According to PBEsol, SnGe3Si2N8 (Pm) has an average volume per atom of 12.4 A^3/atom.
At the vdW-DF level, cubic perovskite lead titanate shows an average volume per atom of 12.9 A^3/atom. When PbTiO3 (P4mm) is measured, the volume is 12.62 Å³/atom (298 K, diffraction).
At the PET-MAD-S 1.6 (machine-learned potential) level, tetragonal Cd$_5$S$_2$Se$_2$Te (#119) (-0.75% biaxial strain in the (100) plane) shows an average volume per atom of 28.3 A^3/atom.
According to r2SCAN, orthorhombic NbTaCSi (#25) has a density of states within about 0.2 eV of the Fermi energy of 0.498 states/eV per atom and an average v$_F$ of 3.047 10⁵ m/s.